Calculated properties

Compound	Space group	Method	Volume per atom [Å3/atom]	experimental value
CuAuZn2	I4/mmm	r2SCAN	14.1	CuAuZn2 (Fm-3m): volume = 14.26 Å³/atom (diffraction)